Computed values

Zn$_4$MgSe$_5$ [Cmc2$_1$, no. 36] by r2SCAN meta-GGA → V/N 23.4 Å³ per atom
PbSb2O6-type strontium metaantimonate by r²SCANh → V/N 14.4 Å³ per atom [measured: volume = 14.35 Å³/atom (294 K, diffraction)]
post-perovskite Fe2O3 [Cmcm] by r²SCAN+U → V/N 9.6 Å³ per atom [measured: Fe2O3 (R-3c): volume = 10.09 Å³/atom (diffraction)]
InPd$_2$La$_2$ [P4/mbm, no. 127] by r2SCAN meta-GGA → V/N 24.9 Å³ per atom
vanadium(IV) oxyfluoride [Cc, no. 9] by r²SCAN+U → V/N 12.3 Å³ per atom
CdHg$_2$Te$_2$Se [Cmc2$_1$, no. 36] by r²SCANh → V/N 33.0 Å³ per atom
Cu3SbSe3 [P212121] by r²SCAN+rVV10 → V/N 20.9 Å³ per atom [measured: Cu3SbSe3 (Pnma): volume = 20.70 Å³/atom (diffraction)]
Cu2In2SiS6 [Cc] by r2SCAN meta-GGA → V/N 20.8 Å³ per atom
GaCo$_5$Mn$_6$ [Cmmm, no. 65] by r2SCAN meta-GGA → V/N 12.3 Å³ per atom
Mg$_2$BaP$_2$ [P$\bar{3}$m1, no. 164] by r2SCAN meta-GGA → V/N 25.1 Å³ per atom
BaAg4Te3 [Cmcm] by r²SCAN+rVV10 → V/N 28.5 Å³ per atom
Ga$_2$SiO$_5$ [I4$_1$/amd, no. 141] by r2SCAN meta-GGA → V/N 10.8 Å³ per atom
BiBaSb [P2$_1$/m, no. 11] by r2SCAN meta-GGA → V/N 37.3 Å³ per atom
Co$_3$GdB$_2$ [P6/mmm, no. 191] by r2SCAN meta-GGA → V/N 10.9 Å³ per atom [measured: volume = 11.15 Å³/atom (diffraction)]
TiTaC2 [I41/amd] by r2SCAN meta-GGA → V/N 10.6 Å³ per atom
Cd$_{15}$Sr$_2$Na$_2$ [R$\bar{3}$m, no. 166] by r2SCAN meta-GGA → V/N 23.9 Å³ per atom